Simulation summary

HfTiO₄ (space group I-4m2, No. 119) ((001) plane strained biaxially by -2.4%, remaining dimensions unchanged) was studied in revPBE, where its calculated E_g equals 2.4 eV. In the lab, HfTiO4 (orthorhombic, Pbcn) shows an optical gap of 3.42 eV (nanostructure, nanocrystalline sputtered film, allowed indirect transition, optical transmission).
Within r2SCAN, CuBiO₂ (space group R-3m, No. 166) is found to have a calculated E_g of 0.0 eV.
MoWS₂Se₂ (space group P-6m2, No. 187) ((0001) plane strained biaxially by +1.5%, remaining dimensions unchanged) was studied in LDA, where its calculated E_g equals 0.6 eV. Experimentally, MoWS2Se2 (alloy, P63/mmc) has an optical gap of 1.74 eV (nanostructure, UV-Vis absorbance).
TiMoSeTe₃ (space group P3m1, No. 156) (-3% [11-20] uniaxial strain) was studied in rev-vdW-DF2, where its calculated E_g equals 0.0 eV.
Within SCAN, Li₂BiSbO₆ (space group P4/m, No. 83) (remark: doubtful: the gap is so narrow that the bands may be crossed or inverted) is found to have a calculated E_g of 0.1 eV.
HfZrO₄ (space group P2₁/m, No. 11) (ε_biax = +2% in the (001) plane) was studied in HSE06@PBE, where its calculated E_g equals 6.2 eV.
Within HSE06, a sheet of NiBr2 is found to have a calculated E_g of 3.3 eV.
Within HSE06@PBE, a sheet of Ge₂SeTe (in-plane strain: +1.5%, biaxial) is found to have a calculated E_g of 1.1 eV.
MgZnO₂ (space group P-4m2, No. 115) (ε_biax = +2.4% in the (001) plane) was studied in GW (G0W0@PBE), where its calculated E_g equals 3.5 eV. In the lab, MgZnO2 (alloy, P63mc) shows a band gap of 4.5 eV (film).
Within HSE06@PBE, MgPbO₂ (space group P4/nmm, No. 129) (+1.6% [001] uniaxial strain) is found to have a calculated E_g of 2.9 eV.
Within vdW-DF-cx, InGa₂SbBi₂ (space group P3m1, No. 156) (ε_biax = +1.5% in the (0001) plane) is found to have a calculated E_g of 0.0 eV.
Within LDA, Mg₅Ge₃O₈ (space group Cm, No. 8) (P = 1 GPa) is found to have a calculated E_g of 1.2 eV.
Within r2SCAN, otavite (CdCO₃) ((10-10) plane strained biaxially by +1.5%, remaining dimensions unchanged) is found to have a calculated E_g of 3.2 eV.
Within RPBE, MgCrO₄ (space group I4₁/amd, No. 141) is found to have a calculated E_g of 2.0 eV.
Bi₂FeAlO₆ (space group C2/m, No. 12) (P = 4 GPa) was studied in PBEsol, where its calculated E_g equals 0.0 eV.
A sheet of MoReS₄ (ε = +1% along the shortest lattice translation, zero transverse strain) was studied in PBE, where its calculated E_g equals 0.0 eV.
PbFCl-type BaFI was studied in PBEsol, where its calculated E_g equals 3.7 eV.
Within GFN1-xTB (tight binding), SiGe (space group Imm2) (-2% biaxial strain in the (001) plane) is found to have a calculated E_g of 0.0 eV. As measured, Si0.5Ge0.5 (alloy, amorphous) has an optical gap of 1.45 eV (film, hydrogenated a-Si,Ge:H, about 50 at.% Ge, glow discharge, Tauc plot).
Within HSE03, Sc₂InN₃ (space group P-3m1, No. 164) ((0001) plane strained biaxially by +2.4%, remaining dimensions unchanged) is found to have a calculated E_g of 2.0 eV.
Within HSE06@PBE, WO3 (space group Pm-3m) (+1% uniaxial strain along [001]) is found to have a calculated E_g of 2.1 eV. In the lab, unstrained WO3 (monoclinic, P21/c) shows a band gap of 2.8 eV.
Within HSEsol, Hg₃In₂S₆ (space group P3m1, No. 156) (+3% [11-20] uniaxial strain) (remark: doubtful: the step to a band edge, which was taken from another method's bands, may not hold here) is found to have a calculated E_g of 0.0 eV.
Within PBEsol, InGaAl2Sb4 (space group P1) (Cm order with 54% unlike pairs) is found to have a calculated E_g of 0.3 eV.
ZnGePAs (space group R3m, No. 160) ((0001) plane strained biaxially by +2%, remaining dimensions unchanged) was studied in LDA, where its calculated E_g equals 0.0 eV.
LuTaO₄ (space group P2/c, No. 13) was studied in LDA, where its calculated E_g equals 4.2 eV.